Computed values

HISS run on PbN3Br(010) (space group Pnma, no. 62), 6.3 Å film (remark: doubtful: it includes the strain energy of another functional's geometry) finished: γ_surf = 0.2 J/m2
PBEsol run on Nb3V2C2N3 (space group P3m1), neutral N vacancy (next to 3 Nb and 3 V), 40-atom cell, from the pure elements finished: defect formation energy = 3.5 eV
EAM (force field) run on CoNi3Al3 (space group Imm2), (100) surface, 4.0 Å film finished: γ_surf = 2.4 J/m2
HSE06 run on LaZr4Se8 (space group R-3m, no. 166), W incorporated on the Zr sublattice (site 2 of 2), 1 in 16 finished: mean density of states in a window of roughly ±0.4 eV centred on EF = 0.287 states/eV per atom
HSE06 run on Cs2PbZn2S4(010) (space group C2/m, no. 12), 8.1 Å film finished: EA = 2.0 eV
PBEsol run on Ti2Ge(10-10) (space group P6_3/mmc, no. 194), 11.6 Å film finished: γ_surf = 2.3 J/m2
HSE03 run on Be2Ru(10-10) (space group P6_3/mmc, no. 194), 11.2 Å film finished: calculated bandgap energy = 0.0 eV [measured: bulk Be2Ru (phase not stated): band gap 0 eV (a metal, no gap)]
HSEsol+SOC run on MgTaRh2 (space group P4/mmm), (110) surface, 6.4 Å film (remark: doubtful: it includes the strain energy of another functional's geometry) finished: γ_surf = 2.1 J/m2
HSE06+D3(BJ) run on TeP2O6F2 (space group P-3, no. 147), neutral O interstitial, 33-atom cell, from the pure elements (remark: doubtful: it includes the strain energy of another functional's geometry) finished: defect formation energy = 1.3 eV
HSE06 run on CsMnBiCl6 (space group P312, no. 149) finished: formation energy per atom = -1.5 eV/atom
PBEsol run on Ru2CoCu (space group P-6m2, no. 187), neutral Co on the Cu site, 36-atom cell (remark: doubtful) finished: net magnetic moment of the simulation cell (spin only) = 8.778 Bohr magnetons
r2SCAN run on HgZn2Te3(100) (space group I-4m2, no. 119), 8.8 Å film finished: EA = 3.7 eV
OFR2 run on ScZr5Ru4 (space group P4/mmm, no. 123), Ta incorporated on the Zr sublattice (site 3 of 3), 1 in 20 (remark: doubtful: it includes the strain energy of another functional's geometry) finished: substitution energy = 0.6 eV
HSE06 run on RaCd2P2(11-20) (space group P-3m1, no. 164), 8.8 Å film finished: calculated bandgap energy = 1.2 eV
r2SCAN run on YSeF (space group Pnma), neutral Y vacancy, 24-atom cell, from the pure elements (remark: doubtful: it includes the strain energy of another functional's geometry) finished: defect formation energy = 9.0 eV
HSE06 run on Ca2MgMoO6 (space group Fm-3m, no. 225) finished: bulk modulus K = 152 GPa
GW (G0W0 from r²SCAN) run on Cs2CdNiF6 (space group Fm-3m, no. 225), Zn incorporated on the Cd sublattice, 1 in 4 (remark: not the ground state) finished: calculated maximum bandgap in the neighbourhood of the Fermi energy = 5.793 eV, calculated gap between the highest occupied and lowest unoccupied levels = 5.793 eV
PBEsol run on Hf2Co2Au(100) (space group P4/mbm, no. 127), 3.5 Å film finished: vacuum work function = 3.9 eV
r2SCAN run on PdCu2In (space group P4/mmm, no. 123), neutral Cu on the Pd site, 32-atom cell finished: mean radial displacement of the defect's first coordination shell (positive outward) = -0.031 Å, maximum atomic displacement in the host lattice = 0.046 Å
PBEsol run on HfNbCoGe2 (space group C2/m, no. 12) finished: mean density of states in a window of roughly ±0.4 eV centred on EF = 0.577 states/eV per atom
PBEsol run on Ti3Sn (space group Pm-3m, no. 221), La incorporated on the Ti sublattice, 1 in 24 finished: mean density of states in a window of roughly ±0.4 eV centred on EF = 1.407 states/eV per atom
r2SCAN run on RuNi3Si2 (space group Pmc2_1, no. 26) finished: atomic volume = 11 A^3/atom
HSEsol run on Mo2SSe2Te (space group C2/m, no. 12), free-standing 2D crystal, 1 layer (remark: doubtful) finished: EA = 3.4 eV
rVV10 run on MoTe2 (molybdenum ditelluride) (space group P-6m2, no. 187) finished: atomic volume = 27 A^3/atom [measured: MoTe2 (P63/mmc): volume 24.96 Å³/atom (diffraction)]